Simulation summary

| Compound | Symmetry | System | observed | Method | Remark | Result |
|---|---|---|---|---|---|---|
| α-TeO2 | P41212 | +1.5% biaxial strain in the (100) plane | - | DFT-PBEsol | - | ΔE vs. the undeformed cell 1.303 meV atom⁻¹; direction-averaged in-plane stress σip (positive for tension) 1.064 GPa |
| BeCd2ZnSe4 | Pm | +1.5% biaxial strain in the (100) plane | - | revPBE | - | calculated VBM–CBM gap 1.11 eV |
| Hf1 V1 | Cmmm | on the lattice of TaV | - | vdW-DF-cx | - | electronic density of states near the Fermi level (within about 0.2 eV) 1.842 states/eV per atom; average vF 3.426 10⁵ m/s; maximum atom-resolved spin moment 0.000 μ_B |
| ordered W0.5Mo0.5Se2 | - | atomically thin sheet | - | Stillinger-Weber (force field) | without LO-TO splitting | ω_max(Γ) 392 cm-1 |
| B1 In1 Sb2 | P-4m2 | +1% biaxial strain in the (001) plane | - | DFT-r2SCAN | - | ΔE vs. the undeformed cell 1.517 meV atom⁻¹; direction-averaged in-plane stress σip (positive for tension) 0.994 GPa |
| MgZnSn2O6 | R3 | - | - | SevenNet-l3i5 (machine-learned potential) | - | lowest ω_opt(Γ) (< 0 if imaginary) 115.5 cm-1 |
| O3 Pb1 Ti1 | P4mm | +3.6% biaxial strain in the (001) plane | unstrained O3 Pb1 Ti1 (P4mm): density 7.78 g/cm³ (ceramic); unstrained O3 Pb1 Ti1 (macedonite, tetragonal, P4mm): a = 3.889 Å | DFT (LDA) | - | a 4.004 angstrom; c-axis lattice parameter 3.868 angstrom; density 8.115 g cm⁻³; average nearest-neighbour interatomic distance 2.032 angstrom; min. O–1NN distance 1.799 angstrom; largest O–ligand distance in the first coordination shell 2.011 angstrom |
| Al1 N1 O4 | P3221 | - | - | DFT-r2SCAN | - | calculated VBM–CBM gap 6.37 eV |
| Al2 Mo1 Nb1 Ni4 | P4/mmm | - | - | DFT-PBEsol | - | a 4.153 angstrom; c-axis lattice parameter 5.900 angstrom; density 7.792 g cm⁻³; average nearest-neighbour interatomic distance 2.538 angstrom; min. Mo–1NN distance 2.529 angstrom; largest Mo–ligand distance in the first coordination shell 2.529 angstrom |
| ordered In0.75Ga0.25P | Pmm2 | +3% biaxial strain in the (001) plane | - | PET-MAD-S 1.6 (machine-learned potential) | - | volume 24.9 Å³ per atom |
| demicheleite-(Br) (BiSBr) | - | - | BiSBr (Pnma): smallest direct gap 2.03 eV (film, photothermal deflection spectroscopy) | PBE+D3 | - | calculated smallest direct gap 1.881 eV |
| ordered Zr0.75Ti0.25O2 | Pmmm | - | - | DFT-PBEsol | - | volume 10.4 Å³ per atom |
| ordered LiTa0.5Nb0.5O3 | R3 | -1.2% biaxial strain in the (0001) plane | - | PET-OMAD-S (machine-learned potential) | - | ΔE vs. the undeformed cell 2.139 meV atom⁻¹; direction-averaged in-plane stress σip (positive for tension) -2.720 GPa |
| ordered Ge0.5Si0.5O2 | Cmmm | +3% uniaxial strain along [100] | - | PBE0 | - | calculated smallest direct gap 5.518 eV |
| Mo1 O8 Ta1 V1 | Cm | -4.5% biaxial strain in the (100) plane, other dimensions held | - | DFT-r2SCAN | - | electron effective mass 1.16 mₑ |
| Ge2 Pd1 Si2 Ti3 | Pm | - | - | MACE-MPA-0 (machine-learned potential) | - | ΔEf -0.41 eV/atom |
| cubic LaAlO3 | Pm-3m | -1.5% uniaxial strain along [111] | - | PET-OMAD-S (machine-learned potential) | without LO-TO splitting | ω_max(Γ) 666 cm-1 |
| GdB6 | Pm-3m | - | - | DFT-PBE | - | magnetic moment 0.97 μB per atom |
| CoPtPdNi | Cmmm | +1% uniaxial strain along [001] | - | WC | - | magnetic moment 0.80 μB per atom |
| ordered ReS1.5Se0.5 | P3m1 | - | - | LDA (VWN) | - | electronic density of states near the Fermi level (within about 0.2 eV) 0.752 states/eV per atom |
| Co2 F1 P1 | R3m | - | - | rev-vdW-DF2 | - | density 5.824 g cm⁻³; average nearest-neighbour interatomic distance 2.069 angstrom; a 2.824 angstrom; c-axis lattice parameter 20.79 angstrom; avg. NN distance at the P site (4 neighbors) 2.131 angstrom |
| Mo2S3Se | - | sheet, on the lattice of Sn2S3Se | - | MS2 | doubtful | electronic density of states near the Fermi level (within about 0.2 eV) 0.353 states/eV per atom |
| Zr4Co4BiSb3 | P-43m | - | - | DFT-PBE | doubtful | mean clamped-ion dielectric constant 19.14; isotropically averaged refractive index n(λ → ∞) 4.375 |
| Bi1 O6 Sc1 Y2 | R3 | - | - | SevenNet-0 (machine-learned potential) | - | K0 135 GPa |